compound, symmetry, case, method, remark, volume [Å³ per atom], experiment
MoSe3, Pnma, -, DFT (LDA), doubtful: it relaxed to a cell whose proportions differ from the given one's by over 8%, 24.1, -
rhombohedral graphite (C), "R-3m, no. 166", P = 1.5 GPa, r2SCAN+rVV10, -, 8.4, C (R-3m) at ambient pressure: volume = 8.74 Å³/atom (diffraction)
Ta2PtPd intermetallic, "Amm2, no. 38", -, DFT-HSE06, -, 16.4, -
TiHf2S4Se2, "P-3m1, no. 164", -, r2SCAN+rVV10, -, 22.3, -
silver aluminum sulfide (AgAlS2), "R-3m, no. 166", -1.2% [1-100] uniaxial strain, DFT-r2SCAN, -, 19.4, unstrained AgAlS2 (P3m1): volume = 18.14 Å³/atom (diffraction)
CBiO3, "R-3m, no. 166", -, HSE06+D3, -, 13.8, -
Na2NiZnO4, P2/m, +2.4% uniaxial strain along [100], PET-MAD-S 1.6 (machine-learned potential), -, 10.1, -
CaAg3Ga2 intermetallic, "Cmmm, no. 65", -, DFT (LDA), -, 18.2, -
NiAgCu3 intermetallic, "Imm2, no. 44", +1.5% isotropic strain within the (001) plane, DFT-r2SCAN, -, 12.5, -
Co5Al4Ge, P4/mmm, +0.5% uniaxial strain along [001], MACE-MPA-0 (machine-learned potential), -, 11.6, -
scandium cobalt boride (ScCo3B2), "P6/mmm, no. 191", +1% [11-20] uniaxial strain, DFT-PBEsol, -, 10.0, unstrained ScCo3B2 (P6/mmm): volume = 10.23 Å³/atom (diffraction)
silver tantalum chloride (AgTaCl6), "R-3, no. 148", P = 1.5 GPa, LAK, -, 24.1, -
zirconium molybdenum carbide (ZrMo5C6), "P4/mmm, no. 123", -, DFT-PBEsol, -, 10.5, -
NaH3N3C3O3Cl, R3m, -1.5% biaxial strain in the (0001) plane, DFT-r2SCAN, -, 13.3, -
hafnium tantalum niobium carbide (HfTa3Nb2C3), "P3m1, no. 156", -, DFT-r2SCAN, -, 14.3, -
Co2AgAl intermetallic, "P3m1, no. 156", -1% [1-100] uniaxial strain, SevenNet-l3i5 (machine-learned potential), -, 13.8, -
Bi2O2S, "P-3m1, no. 164", -, vdW-DF-cx, -, 18.8, -
MgHfPtZn, F-43m, -0.75% biaxial strain in the (001) plane, DFT-r2SCAN, -, 16.8, -
tin lead germanide (SnPbGe2), "Pmc21, no. 26", -1.6% isotropic strain within the (001) plane, DFT-r2SCAN, -, 29.5, -
3R-WS2, -, -, rVV10, -, 18.6, volume = 17.74 Å³/atom (diffraction)
lanthanum yttrium arsenide (La3YAs4), "Cmmm, no. 65", -, vdW-DF2, -, 30.6, -
TaV7W2Cr2 intermetallic, "I4mm, no. 107", -, SevenNet-0 (machine-learned potential), -, 13.8, -
niobium vanadium boride (NbVB8), "C2/m, no. 12", P = 3 GPa, HISS, -, 8.2, -
PbGe2, C2/m, -, DFT-HSE06, -, 28.4, -
Mn2Pd3Cu intermetallic, "P4/mmm, no. 123", -, DFT-PBEsol, -, 13.6, -
GaAlB2Sb4, "Pmm2, no. 25", +2% isotropic strain within the (001) plane, AM05, -, 23.7, -
Hf3TaC4, P4/mmm, -, MS1, -, 12.0, -
aluminum nitride (AlN), -, -1.2% isotropic strain within the (10-10) plane, DFT-PBEsol, -, 10.3, unstrained AlN (P63mc): volume = 10.43 Å³/atom (diffraction)
LuMoO4I, "C2/m, no. 12", -, DFT-HSE06, -, 18.9, -
YTlSSe, P-6m2, -2.4% uniaxial strain along [0001], DFT-PBEsol, -, 26.1, -
Si2N2O, "Cmc21, no. 36", -, MS1, -, 12.0, volume = 11.76 Å³/atom (diffraction)
D019 Fe3Ga, -, -, DFT (LDA), -, 11.0, Fe3Ga (Pm-3m): volume = 12.67 Å³/atom (diffraction)